Task: estimate the PBE result for orthorhombic cadmium stannate in Pbam.
Answer: GH 43.13 GPa, aggregate Young's modulus Y (VRH) 116.7 GPa, VRH Poisson's ratio 0.353, longitudinal wave speed cL in a polycrystal 5.109 km s⁻¹ and polycrystalline shear wave velocity 2.437 km s⁻¹

Q: What does PET-MAD-S 1.6 (machine-learned potential) give for B1 indium monoselenide?
A: The GH is 21.88 GPa, the aggregate Young's modulus Y (VRH) is 57.57 GPa, the second-order elastic constant C11 is 86.74 GPa, the second-order elastic constant C12 is 34.55 GPa and the second-order elastic constant C44 is 19.45 GPa.

Q: What does MACE-MPA-0 (machine-learned potential) give for tetragonal Ni3Ir3FeGe in P4mm (remark: not the ground state)?
A: The GH is 89.97 GPa, the aggregate Young's modulus Y (VRH) is 238.6 GPa, the second-order elastic constant C11 is 326.7 GPa, the second-order elastic constant C12 is 170.0 GPa, the second-order elastic constant C13 is 192.8 GPa and the second-order elastic constant C33 is 293.2 GPa.

Q: What does MACE-MPA-0 (machine-learned potential) give for orthorhombic Zn2CoTe3 in Imm2?
A: The GH is 19.66 GPa and the aggregate Young's modulus Y (VRH) is 51.21 GPa.

Q: What does PET-OMat-S (machine-learned potential) give for trigonal Mg2Co in P-3m1?
A: The GH is 14.06 GPa, the aggregate Young's modulus Y (VRH) is 38.88 GPa, the second-order elastic constant C11 is 93.81 GPa, the second-order elastic constant C12 is 50.85 GPa, the second-order elastic constant C13 is 21.87 GPa and the second-order elastic constant C33 is 120.4 GPa.

Task: estimate the MACE-MPA-0 (machine-learned potential) result for trigonal SnCdSrH2 in P3m1.
Answer: GH 21.15 GPa, aggregate Young's modulus Y (VRH) 54.27 GPa, second-order elastic constant C11 83.67 GPa, second-order elastic constant C12 44.34 GPa, second-order elastic constant C13 25.57 GPa and second-order elastic constant C33 44.88 GPa

Q: What does MACE-MPA-0 (machine-learned potential) give for SbTaO4 in Cmmm?
A: The GH is 52.30 GPa, the aggregate Young's modulus Y (VRH) is 140.7 GPa, the VRH Poisson's ratio is 0.345, the longitudinal wave speed cL in a polycrystal is 5.539 km s⁻¹, the polycrystalline shear wave velocity is 2.695 km s⁻¹ and the Debye temperature ΘD from the average sound velocity is 373.2 K.

Q: What does r2SCAN+D3(BJ)-ATM give for hexagonal ordered W0.5Mo0.5Te2 in P-6m2?
A: The GH is 29.58 GPa, the aggregate Young's modulus Y (VRH) is 70.45 GPa, the second-order elastic constant C11 is 132.2 GPa, the second-order elastic constant C12 is 29.24 GPa and the second-order elastic constant C13 is 10.12 GPa.

Task: estimate the MACE-MPA-0 (machine-learned potential) result for Rb6BiAs in P4/mmm.
Answer: GH 4.81 GPa, aggregate Young's modulus Y (VRH) 12.79 GPa, second-order elastic constant C11 21.86 GPa, second-order elastic constant C12 4.92 GPa, second-order elastic constant C13 11.38 GPa and second-order elastic constant C33 13.92 GPa

Task: estimate the PET-MAD-S 1.6 (machine-learned potential) result for monoclinic PbSnSi in Pm.
Answer: GH 21.83 GPa and aggregate Young's modulus Y (VRH) 56.58 GPa

Q: What does CHGNet 0.3.0 (machine-learned potential) give for rock-salt TiN in Fm-3m?
A: The GH is 73.67 GPa, the aggregate Young's modulus Y (VRH) is 201.4 GPa, the second-order elastic constant C11 is 389.9 GPa, the second-order elastic constant C12 is 182.8 GPa, the second-order elastic constant C44 is 58.51 GPa and the VRH Poisson's ratio is 0.367.
Experimentally, TiN (Fm-3m) has a shear modulus of 192 GPa (cubic), a Young's modulus of 340 GPa, a C11 of 625 GPa (cubic), a C12 of 165 GPa (cubic), a C44 of 163 GPa (cubic) and a Poisson's ratio of 0.19 (cubic).

Q: What does PET-OMat-S (machine-learned potential) give for monoclinic NiCoFe2B4 in Pm?
A: The GH is 130.9 GPa, the aggregate Young's modulus Y (VRH) is 337.6 GPa, the VRH Poisson's ratio is 0.290, the longitudinal wave speed cL in a polycrystal is 7.850 km s⁻¹, the polycrystalline shear wave velocity is 4.272 km s⁻¹ and the Debye temperature ΘD from the average sound velocity is 712.7 K.

Task: estimate the optB88-vdW result for cubic HgKCl3 in Pm-3m.
Answer: GH 11.43 GPa, aggregate Young's modulus Y (VRH) 30.81 GPa, second-order elastic constant C11 62.64 GPa, second-order elastic constant C12 19.25 GPa, second-order elastic constant C44 7.22 GPa and VRH Poisson's ratio 0.348

Q: What does PBE+D3(BJ) give for B1 zinc oxide?
A: The GH is 68.23 GPa, the aggregate Young's modulus Y (VRH) is 181.5 GPa and the ΔE relative to the WZ phase is 103.8 meV per atom.
Experimentally, ZnO (P63mc) has a Young's modulus of 119 GPa (ceramic, 298 K, 0.5% porosity). Experimentally, ZnO (wurtzite, P63mc) has a shear modulus of 46.3 GPa (single crystal, 298 K, Hill average from single-crystal constants, ultrasonic pulse).

Q: What does PET-OMat-S+D3(BJ) (machine-learned potential) give for GaAlSb2 in Cm?
A: The GH is 29.38 GPa, the aggregate Young's modulus Y (VRH) is 73.74 GPa, the VRH Poisson's ratio is 0.255, the empirical Vickers hardness estimate is 4.436 GPa, the longitudinal wave speed cL in a polycrystal is 4.282 km s⁻¹ and the polycrystalline shear wave velocity is 2.456 km s⁻¹.
As measured, Al0.5Ga0.5Sb (alloy, F-43m) has a Knoop hardness of 335 kgf/mm² (polycrystal).

Task: estimate the MEAM (force field) result for rhombohedral iron palladium in R-3m.
Answer: GH 47.56 GPa, aggregate Young's modulus Y (VRH) 130.5 GPa, second-order elastic constant C11 292.7 GPa, second-order elastic constant C12 161.6 GPa, second-order elastic constant C13 114.6 GPa and second-order elastic constant C33 203.0 GPa

Q: What does PET-OMat-S (machine-learned potential) give for infinite-layer FeCaO2 in P4/mmm?
A: The GH is 51.33 GPa, the aggregate Young's modulus Y (VRH) is 131.3 GPa, the second-order elastic constant C11 is 235.6 GPa, the second-order elastic constant C12 is 121.0 GPa, the second-order elastic constant C13 is 18.15 GPa and the second-order elastic constant C33 is 160.0 GPa.

Task: estimate the GFN1-xTB (tight binding) result for rhombohedral Co3IrSi4 in R3.
Answer: GH 62.25 GPa, aggregate Young's modulus Y (VRH) 166.6 GPa, second-order elastic constant C11 259.3 GPa, second-order elastic constant C12 136.7 GPa, second-order elastic constant C13 130.9 GPa and second-order elastic constant C33 232.7 GPa

Task: estimate the MACE-MPA-0 (machine-learned potential) result for SrTiO2 in R3m.
Answer: GH 29.87 GPa, aggregate Young's modulus Y (VRH) 79.72 GPa, second-order elastic constant C11 138.4 GPa, second-order elastic constant C12 88.81 GPa, second-order elastic constant C13 38.51 GPa and second-order elastic constant C33 125.7 GPa

Q: What does PBEsol give for cubic mercury telluride in F-43m?
A: The GH is 14.27 GPa, the aggregate Young's modulus Y (VRH) is 38.44 GPa, the second-order elastic constant C11 is 52.54 GPa, the second-order elastic constant C12 is 36.54 GPa, the second-order elastic constant C44 is 21.01 GPa and the VRH Poisson's ratio is 0.347.
Experimentally, it has a shear modulus of 14.7 GPa, a Young's modulus of 39.4 GPa (290 K, Hill average from single-crystal stiffnesses), a C11 of 53.6 GPa (zinc blende, 300 K), a C12 of 36.6 GPa (cubic), a C44 of 21.16 GPa (single crystal, 290 K, ultrasonic) and a Poisson's ratio of 0.35 (290 K, Hill average from single-crystal stiffnesses).

Q: What does SevenNet-0 (machine-learned potential) give for SrLa2SnO6 in P21/c?
A: The GH is 40.15 GPa, the aggregate Young's modulus Y (VRH) is 103.7 GPa, the VRH Poisson's ratio is 0.292, the longitudinal wave speed cL in a polycrystal is 4.770 km s⁻¹, the polycrystalline shear wave velocity is 2.587 km s⁻¹ and the Debye temperature ΘD from the average sound velocity is 340.6 K.

Task: estimate the PET-OMat-S (machine-learned potential) result for monoclinic TaTi2HfN4 in P2/m.
Answer: GH 135.4 GPa, aggregate Young's modulus Y (VRH) 347.8 GPa, VRH Poisson's ratio 0.285, longitudinal wave speed cL in a polycrystal 6.657 km s⁻¹, polycrystalline shear wave velocity 3.652 km s⁻¹ and Debye temperature ΘD from the average sound velocity 554.4 K

Q: What does PET-MAD-S 1.6 (machine-learned potential) give for hexagonal sodium bromide in P63/mmc (starting from the P-62m structure)?
A: The GH is 9.86 GPa, the aggregate Young's modulus Y (VRH) is 25.57 GPa, the relative energy E_rel vs. the CsCl-type polymorph is -87.10 meV per atom, the VRH Poisson's ratio is 0.296, the longitudinal wave speed cL in a polycrystal is 3.284 km s⁻¹ and the polycrystalline shear wave velocity is 1.767 km s⁻¹.
When NaBr (Fm-3m) is measured, the Young's modulus is 30 GPa (polycrystal, 298 K). When NaBr (NaCl structure, Fm-3m) is measured, the transverse speed of sound is 1.912 km/s (polycrystal, derived from elastic constants and density, VRH average). When NaBr (cubic, Fm-3m) is measured, the shear modulus is 11 GPa (polycrystal, 293 K) and the Poisson's ratio is 0.26 (293 K, polycrystal average from single-crystal data). When NaBr (rock salt, Fm-3m) is measured, the longitudinal speed of sound is 3.33 km/s (300 K, Hill average of single-crystal elastic constants, ultrasonic pulse).

Q: What does PET-OMat-S (machine-learned potential) give for ZrNbIr2 in Amm2?
A: The GH is 74.14 GPa, the aggregate Young's modulus Y (VRH) is 198.9 GPa, the VRH Poisson's ratio is 0.341, the longitudinal wave speed cL in a polycrystal is 4.781 km s⁻¹, the polycrystalline shear wave velocity is 2.346 km s⁻¹ and the Debye temperature ΘD from the average sound velocity is 302.0 K.